Simulation summary

monoclinic Ga2In2STe5 in Cm, (100) in-plane biaxial strain of +4.5% by r²SCAN -> cell volume per atom 36 Å^3/atom
rhombohedral Cr3RuV2 in R-3m by MACE-MPA-0 (machine-learned potential) -> compression modulus 189 GPa
triclinic C7H7NO3Te in P-1 by rVV10 (remark: without LO-TO splitting) -> highest optical phonon frequency at Γ 3142 cm^-1
trigonal Mo3S7TeW in P3m1 by HSE06+D3(BJ) (remark: doubtful: it includes the strain energy of another functional's geometry) -> ΔEf -0.9 eV atom⁻¹
monoclinic BaCa4O6Sr in C2/m by GGA-PBEsol -> cell volume per atom 15 Å^3/atom
cubic CsN2V in Fd-3m by vdW-DF3-opt1 -> cell volume per atom 18 Å^3/atom
monoclinic C30H18 in P2_1/c, under 2 GPa pressure by MS1 -> theoretical direct band gap 2.584 eV
monoclinic Ba2O8SnTi2 in C2/m by GGA-PBEsol -> theoretical direct band gap 2.788 eV
monoclinic C3H9ISn in P2_1/m, under 1.5 GPa pressure by rVV10 (remark: without LO-TO splitting) -> highest optical phonon frequency at Γ 3103 cm^-1
tetragonal O6PbSn2Zr in P4mm, under 7.5 GPa pressure by r²SCAN (remark: doubtful) -> directional harmonic mean hole mass ⟨1/mh*⟩⁻¹ 0.717 mₑ
monoclinic Al6NiTi in C2/m, C2/m chemical order, 50% hetero-pairs by PBEsol+DMFT -> max. long-lived d moment (PM state) 0.121 Bohr magnetons, highest instantaneous on-site magnetic moment of the d electrons 1.659 Bohr magnetons, QP mass enhancement 1.114
alpha-B, uniaxial strain ε = -1.6% along [11-20] by GGA-PBEsol -> cell volume per atom 7 Å^3/atom; vs experiment: unstrained B (R-3m): volume = 7.32 Å³/atom (diffraction)
rhombohedral Pd3Rh2 in R-3m by r²SCAN -> a-axis length 2.740 angstrom, unit cell dimension c 33.41 angstrom, calculated density 12.04 g/cc, average nearest-neighbor distance ⟨dNN⟩ 2.693 angstrom, min. Pd–1NN distance 2.733 angstrom, largest Pd–ligand distance in the first coordination shell 2.784 angstrom
monoclinic C2H5N7O4 in P2_1/c, under 0.5 GPa pressure by HSE06+D3(BJ) -> wavenumber of the lowest-lying optical phonon at the Brillouin zone centre (negative if imaginary) 42.57 cm^-1
tetragonal NNbO5 in P4/nmm by GGA-PBEsol -> wavenumber of the lowest-lying optical phonon at the Brillouin zone centre (negative if imaginary) -94.29 cm^-1, mean clamped-ion dielectric constant 5.641, mean long-wavelength refractive index 2.375, Δn (ne − no) 0.149
BaLaS2Cl in P4/nmm by PET-MAD-S 1.6 (machine-learned potential) -> ΔEf -2.5 eV atom⁻¹
trigonal AcBi2HgLi2 in P-3m1 by HSE (remark: doubtful: it includes the strain energy of another functional's geometry) -> ΔEf -0.7 eV atom⁻¹
low cristobalite (O2Si) by r²SCAN (remark: without LO-TO splitting) -> highest optical phonon frequency at Γ 1199 cm^-1; vs experiment: highest zone-centre phonon = 1196 cm⁻¹ (powder, infrared spectroscopy)
tetragonal Ge2Mo5V in P-4m2 by TM -> theoretical energy gap 0.0 eV
orthorhombic Ge2Ni4Si2Zr3 in Immm, (010) in-plane biaxial strain of +2% by HSE -> theoretical energy gap 0.0 eV
hexagonal S4Sb3 in P6_3/m by PBEsol+D4+SOC -> theoretical energy gap 0.0 eV
L12 TiCo3 in Pm-3m by GGA-PBEsol -> cell volume per atom 11 Å^3/atom; vs experiment: volume = 11.80 Å³/atom (diffraction)
monoclinic S4Se4SiSn3 in P2/m, (100) in-plane biaxial strain of +1.5% by HSE06+D3 -> theoretical energy gap 1.5 eV
tetragonal Cl4Xe in I4/m, under 4 GPa pressure by HSE06+D3(BJ) -> theoretical energy gap 2.7 eV